Compound, Symmetry, System, experiment, Theory, Remark, Result
3R-copper aluminum oxide, -, no spin, -, DFT-HSE06, -, computed band gap 3.48 eV
Rh3F4, P1, -, -, DFT-r2SCAN, -, volume 12.1 Å³ per atom
AlTi2V5, "P4/mmm, #123", -, -, DFT-r2SCAN, -, bulk modulus 130 GPa
CaLa3NiPd11, Fmm2, -, -, DFT-r2SCAN, -, bulk modulus 116 GPa
CoFe7Rh6, "P4/mmm, #123", (1 1 0) slab, -, DFT-r2SCAN, -, surface energy 2.15 J/m²
GeV4S8, F-43m, "double counting: fixed, bands: r2scan, kelvin: 600", "GeV4S8 (cubic lacunar spinel, F-43m): band gap = 0.35 eV (single crystal, 300 K, infrared reflectivity)", "r2SCAN+DMFT at 600 K with a fixed double counting, paramagnetic", -, paramagnet's gap by DMFT 0.0 eV; paramagnet's largest lasting local moment along one axis by DMFT 1.01 μB; largest instantaneous local moment along one axis by DMFT 2.01 μB
Ba2Fe7GaMn2O16, "Pc, #7", -, -, r2SCAN+U, -, bulk modulus 115 GPa
CsPt2Al, I-42d, -, -, DFT-r2SCAN, -, formation energy -0.10 eV per atom
NbMnSi, Pnma, -, -, DFT-r2SCAN, -, shear modulus 123 GPa; Young's modulus 301 GPa
As6Hf3Mo, "Pm, #6", -, -, r2SCAN+rVV10, -, volume 18.5 Å³ per atom
Fe5PbY12, "Immm, #71", temperature: 300, -, Boltzmann equation in r2SCAN, "without scattering by electrons or spins; metallic, and in good metals electrons carry most of the heat; the lattice part leaves out scattering by electrons, so may be too high", mean lattice thermal conductivity at 300 K by the Boltzmann equation in r2SCAN 2.18 W/(m K); lattice thermal conductivity in its worst direction at 300 K by the Boltzmann equation in r2SCAN 1.95 W/(m K); ratio of the best direction's lattice thermal conductivity to the worst's at 300 K by the Boltzmann equation in r2SCAN 1.21
Ba3La2Sb4, P212121, -, -, DFT-r2SCAN, -, volume 38.3 Å³ per atom
cesium strontium iodide (CsSrI3), "Pnma, #62", -, -, DFT-r2SCAN, -, formation energy -1.91 eV per atom
As11Co4Te, "Cm, #8", (1 1 0) slab, -, DFT-r2SCAN, -, surface energy 0.94 J/m²
Mn3Ni2O8, "P-1, #2", -, -, DFT-r2SCAN, -, magnetic moment 0.38 μB per atom
C5HfW4, "R-3m, #166", -, -, DFT-r2SCAN, -, shear modulus 244 GPa; Young's modulus 600 GPa
Co2PdPtGe2, P4mm, -, -, DFT-r2SCAN, -, magnetic moment 0.00 μB per atom
AlScSe5Zr, "C2/m, #12", -, -, r2SCAN+rVV10, -, volume 25.5 Å³ per atom
TaVS6, Pm, "double counting: fixed, bands: pbesol, kelvin: 600", -, PBEsol+DMFT at 600 K with a fixed double counting, -, "magnetic ions' share of the states at the poorer edge of the gap by DMFT, taken as 0 if there is no gap or a wide band sets it 0.00 %"
Cl4Cs2I2Mn, "I4/mmm, #139", -, -, DFT-HSE06, -, computed least direct gap 1.64 eV; density 3.76 g/cm³
Ga8Mn2Pd, "P4/mmm, #123", (1 0 0) slab, -, DFT-r2SCAN, -, work function 3.78 eV
GeMnO6Ti2, "P-31m, #162", -, -, r2SCAN+U, -, largest atomic moment 4.08 μB; magnetisation 0.47 T; lead of parallel spins over the best other order 1 meV per magnetic atom
BeNiO2, "P2/m, #10", -, -, DFT-HSE06, -, largest atomic moment 1.72 μB; magnetisation 0.00 T; lead of parallel spins over the best other order -3 meV per magnetic atom
O3SrV, "P6_3/mmc, #194", -, -, DFT-r2SCAN, the magnetic order is undecided, largest atomic moment 1.14 μB; magnetisation 0.00 T; size of the spin polarisation at Fermi level 0.00 %